{"formula": "Sr3SiO", "sg": "Imma", "case": "-0.5% biaxial strain in the (100) plane", "xc": "PET-OMat-S+D3(BJ) (machine-learned potential)", "volume [Å³/atom]": 24.9, "experiment": "unstrained Sr3SiO (Pnma): volume = 25.54 Å³/atom (diffraction)"}